{"formula": "ordered Hf₀.₅Zr₀.₅O₂", "sg": "No. 4", "case": "(001) surface, 5.2 Å film", "xc": "DFT (PBEsol)", "calculated energy band gap [eV]": 2.35}
{"formula": "AlAsGa₂N₂", "sg": "No. 6", "xc": "PW91", "remark": "doubtful: the cells may differ in a second way, such as a distortion that only some of them made, so their differences needn't come from the stated change", "calculated energy band gap [eV]": 0.00}
{"formula": "GePdPt₂Si₃Ti", "sg": "No. 6", "xc": "DFT-LDA", "calculated energy band gap [eV]": 0.00}
{"formula": "rosiaite-type O₆PbSb₂", "xc": "HSE06 hybrid DFT", "calculated energy band gap [eV]": 3.11, "experiment": "optical gap 3.54 eV (taking the edge as indirect, at an unstated temperature, by diffuse reflectance, on a powder)"}
{"formula": "AuNaTe", "sg": "No. 194", "case": "(11-20) surface, 7.1 Å film", "xc": "HSEsol", "calculated energy band gap [eV]": 2.24}
{"formula": "CsCl-type IK", "case": "(110) surface, 12.3 Å film", "xc": "DFT (PBE)", "calculated energy band gap [eV]": 3.04, "experiment": "bulk IK (rocksalt, Fm-3m): band gap 6.3 eV (80 K, direct, Γ15(3/2)-Γ1 interband threshold, optical absorption)"}
{"formula": "L12 AgPt₃", "sg": "No. 221", "case": "(111) surface, 6.8 Å film", "xc": "WC", "calculated energy band gap [eV]": 0.00}
{"formula": "K", "case": "thin (0001)-oriented layer, about 8 Å thick, with Na for the outermost K", "xc": "DFT (PBEsol)", "calculated energy band gap [eV]": 0.00}
{"formula": "Cl₂CuNa", "sg": "No. 156", "case": "(11-20) surface, 6.1 Å film", "xc": "r2SCAN+D3(BJ)", "calculated energy band gap [eV]": 2.60}
{"formula": "SnGeO4", "sg": "Cmmm", "xc": "r2SCAN+rVV10", "calculated energy band gap [eV]": 1.62}
{"formula": "stishovite (O₂Si)", "sg": "No. 136", "xc": "LAK", "calculated energy band gap [eV]": 6.62, "experiment": "optical gap 8.75 eV (single crystal, 290 K, optical absorption threshold)"}
{"formula": "Ga2AlP3", "sg": "P3m1", "case": "(11-20) surface, 5.7 Å film", "xc": "MS2", "calculated energy band gap [eV]": 0.62}
{"formula": "zinc-blende GaP", "sg": "No. 216", "xc": "revPBE", "calculated energy band gap [eV]": 1.66, "experiment": "band gap 2.26 eV (zinc blende, indirect)"}
{"formula": "AlBN₂", "case": "ultrathin sheet", "xc": "DFT (PBEsol)", "calculated energy band gap [eV]": 3.35}
{"formula": "KN₃", "sg": "No. 12", "xc": "HSE06@PBE", "calculated energy band gap [eV]": 5.37}
{"formula": "GeO₈SiZr₂", "sg": "No. 82", "xc": "HSE06@PBE", "calculated energy band gap [eV]": 6.20}
{"formula": "CuO₂Sn", "sg": "No. 99", "case": "ultrathin sheet, 2 layers", "xc": "revPBE+D3(BJ)", "calculated energy band gap [eV]": 0.00}
{"formula": "LuO₃Sc", "case": "thin (001)-oriented layer, about 12 Å thick (on the ordered crystal's own axes), with Se for the outermost O", "xc": "revTPSS", "calculated energy band gap [eV]": 0.53}
{"formula": "O₂Sn", "sg": "No. 61", "xc": "DFT (PBEsol)", "calculated energy band gap [eV]": 1.21, "experiment": "O2Sn (phase not stated): band gap 3.5 eV (before swift heavy ion irradiation)"}
{"formula": "Ru", "sg": "No. 225", "case": "(001) surface, 7.5 Å film", "xc": "PBE+SOC", "calculated energy band gap [eV]": 0.00, "experiment": "bulk Ru (phase not stated): band gap 0 eV (a metal, no gap)"}
{"formula": "2H-AlP", "case": "(10-10) surface, 13.4 Å film", "xc": "BLYP", "calculated energy band gap [eV]": 1.88, "experiment": "bulk AlP (F-43m): band gap 2.45 eV (300 K, indirect)"}
{"formula": "InGaSe2", "sg": "Pm", "case": "sheet, 1 layer", "xc": "HSE06@PBE", "calculated energy band gap [eV]": 2.39}
{"formula": "CoNi₄Si₅", "sg": "No. 65", "xc": "DFT (PBEsol)", "calculated energy band gap [eV]": 0.00}
{"formula": "ordered Mg₀.₅Zn₀.₅O", "sg": "No. 26", "case": "(010) surface, 16.8 Å film", "xc": "DFT (PBEsol)", "calculated energy band gap [eV]": 1.64, "experiment": "Mg0.5Zn0.5O (alloy): band gap 4.5 eV (film)"}
{"formula": "BeS₂Zn", "sg": "No. 160", "case": "(11-20) surface, 9.0 Å film", "xc": "HSE06 hybrid DFT", "calculated energy band gap [eV]": 3.70}
{"formula": "ordered MoS₁.₅Se₀.₅", "sg": "No. 8", "case": "ultrathin sheet, 1 layer", "xc": "HSE06@PBE", "calculated energy band gap [eV]": 2.23, "experiment": "MoS1.5Se0.5 (alloy, P63/mmc): optical gap 1.79 eV (1 layer, photoluminescence)"}
{"formula": "MgO₃Si", "sg": "No. 12", "case": "(100) surface, 6.3 Å film", "xc": "DFT (PBE)", "calculated energy band gap [eV]": 4.81, "experiment": "bulk MgO3Si (enstatite, Pbca): band gap 8.8 eV (300 K, normal-incidence specular reflectance)"}
{"formula": "Bi₂SnZn", "sg": "No. 160", "case": "(11-20) surface, 9.2 Å film", "xc": "r2SCAN meta-GGA", "calculated energy band gap [eV]": 0.00}
{"formula": "Al₃Li", "case": "thin (100)-oriented layer, about 10 Å thick", "xc": "DFT (PBE)", "calculated energy band gap [eV]": 0.00}
{"formula": "GeHfN₈Si₃Sn", "sg": "No. 6", "xc": "DFT (PBEsol)", "calculated energy band gap [eV]": 1.95}
{"formula": "CdClNZn", "sg": "No. 160", "case": "(11-20) surface, 3.5 Å film", "xc": "DFT (PBEsol)", "calculated energy band gap [eV]": 1.68}
{"formula": "ordered Ga₀.₅Al₀.₅N", "sg": "No. 156", "case": "(11-20) surface, 9.4 Å film", "xc": "PBE+D3(BJ)", "calculated energy band gap [eV]": 2.40}